1. Sc2CS (I-42d): PET-OMat-S+D3(BJ) (machine-learned potential) volume 17 Å³ per atom
2. ScInS3 (P21/m), +1.5% uniaxial strain along [010]: HSE06+D3 longest distance from In to its first shell of neighbours 2.576 Å, mean transverse strain -0.407 %
3. Ga4AlSb4As (I-4m2): GGA-PBEsol lowest optical phonon at the zone centre (negative if imaginary) 44.31 cm⁻¹
4. Al2CO (aluminum monoxycarbide) (R-3m), biaxial ε∥ = +1%, (11-20) plane: vdW-DF volume 11 Å³ per atom
5. Ag2InAlO4 (P-3m1), using the Ag2InGaO4 cell parameters: r²SCAN mean distance to the nearest neighbour 2.080 Å, mean distance from the Al site to its 6 nearest neighbours 2.021 Å
6. MgYNO (P4/mmm): r²SCAN electron effective mass 0.30 electron masses
7. BeMg3Te4 (Cm), -0.5% uniaxial strain along [010]: r²SCAN calculated band gap 2.8 eV
8. LuAl2Si2 (P-3m1), biaxial ε∥ = -1.6%, (0001) plane: GGA-PBEsol (remark: without LO-TO splitting) highest zone-center phonon 401 cm⁻¹
9. TiNb2Mn3 (P4/mmm), under uniaxial strain of -1% in the [100] direction: SevenNet-l3i5 (machine-learned potential) volume 14 Å³ per atom
10. CuAl (Pm-3m), biaxial ε∥ = +1.6%, (001) plane: GGA-PBEsol density of states within about 0.2 eV of the Fermi level 0.301 states/eV per atom, mean Fermi velocity 9.029 10⁵ m/s, mean in-plane stress, positive in tension -1.940 GPa
11. LaCoNiAs2 (I-4m2), under uniaxial strain of -3% in the [001] direction: MACE-MPA-0 (machine-learned potential) energy relative to the unstrained cell 3.599 meV/atom, uniaxial stress, positive in tension -2.478 GPa
12. Cr2MoVN4 (P3m1), biaxial ε∥ = +0.8%, (0001) plane: HSEsol+SOC density of states within about 0.2 eV of the Fermi level 0.324 states/eV per atom, energy relative to the unstrained cell 2.857 meV/atom, mean in-plane stress, positive in tension 6.598 GPa
13. In4BSb5 (Imm2): PET-OMAD-S (machine-learned potential) shear modulus (Hill average) 21.27 GPa, Young's modulus (Hill average) 55.49 GPa, Poisson's ratio (Hill average) 0.304, Vickers hardness (empirical estimate) 3.212 GPa, longitudinal speed of sound in a polycrystal 3.586 km/s, transverse speed of sound in a polycrystal 1.903 km/s
14. NaAuBaTe2 (P2/c): GGA-PBEsol bulk modulus 24 GPa
15. ScAl2B6 (P6/mmm): r²SCAN volume 9 Å³ per atom
16. Zr2Pd2LiAg (Amm2): r²SCAN+SOC density of states within about 0.4 eV of the Fermi level 0.476 states/eV per atom
17. In2Ga2S5Se (C2), under uniaxial strain of -1.5% in the [100] direction: HSE lowest optical phonon at the zone centre (negative if imaginary) 57.45 cm⁻¹
18. Na2TlBiIBr5 (P1): r²SCAN+D4 mean electronic relative permittivity 3.911, long-wavelength refractive index (mean over directions) 1.978
19. Pd5Tl (Cmmm): r²SCAN lowest optical phonon at the zone centre (negative if imaginary) 93.71 cm⁻¹
20. SbAs3S2Se4 (Cm): r²SCAN+D3(BJ) hole mass (harmonic mean over directions) 0.357 m_e, highest zone-centre vibration of the computed cell 323.0 cm⁻¹
21. V3MoRu2 (P4/mmm): r²SCAN resistivity times mean free path, ρλ (along c) 13.96 10⁻¹⁶ Ω m²
22. Mn3Fe2 (P4/mmm): GGA-PBEsol volume 11 Å³ per atom
23. CaPbHf2O6 (Imm2), +3% biaxial strain in (100), no Poisson relaxation: HSE06+BSE refractive index at 589 nm with excitons 2.403
24. wurtzite beryllium telluride, biaxial ε∥ = +0.75%, (11-20) plane: DD-RSH-CAM calculated band gap 3.1 eV; vs measured: unstrained BeTe (zinc blende, F-43m): band gap 2.8 eV (300 K, indirect, optical reflection)
25. SiO2 (silica) (Cc), biaxial ε∥ = -0.8%, (010) plane: HISS calculated smallest direct gap 8.569 eV; vs measured: unstrained SiO2 (P42/mnm): optical gap 8.75 eV (single crystal, 290 K, optical absorption threshold)
26. Sr2GeO4 (strontium orthogermanate) (P21/m), external pressure of 6 GPa: PET-OMAD-S+D3(BJ) (machine-learned potential) volume 14 Å³ per atom
27. PbB2SiO6 (R-3): r²SCAN formation energy -2.4 eV per atom
28. Ag2ZnSnS3Se (P1): HSE calculated smallest direct gap 1.523 eV
29. Al4NP3 (Amm2): HSE calculated smallest direct gap 0.354 eV
30. BaTaNO2 (P4mm): PBEsol on HSE06 bands + SOC electron mobility at 300 K (mean over directions) 56.04 cm²/(V s), electron mobility at 300 K (in the basal plane) 78.69 cm²/(V s), electron mobility at 300 K (along c) 10.74 cm²/(V s)
31. BaTlO6I (P312): GGA-PBEsol (remark: without LO-TO splitting) highest zone-center phonon 666 cm⁻¹
32. As5P3 (P3m1), under uniaxial strain of +3% in the [11-20] direction: rev-vdW-DF2 density of states within about 0.2 eV of the Fermi level 0.159 states/eV per atom